{"compound": "F2OSn2", "space_group": "C2/m", "system": "(100) biaxial strain, ε = -1.6%", "method": "DFT-HSE06", "calculated band gap Eg [eV]": 3.16}
{"compound": "lutetium oxysulphide", "space_group": "P-3m1", "method": "rSCAN", "calculated band gap Eg [eV]": 3.43, "experiment": "optical gap = 4.48 eV (at an unstated temperature, by diffuse reflectance, on a powder)"}
{"compound": "Ge3N8Sn3", "space_group": "Imm2", "method": "HSE06@PBE", "calculated band gap Eg [eV]": 1.59}
{"compound": "Al3As4In", "space_group": "Pm", "method": "mBJ", "calculated band gap Eg [eV]": 1.79}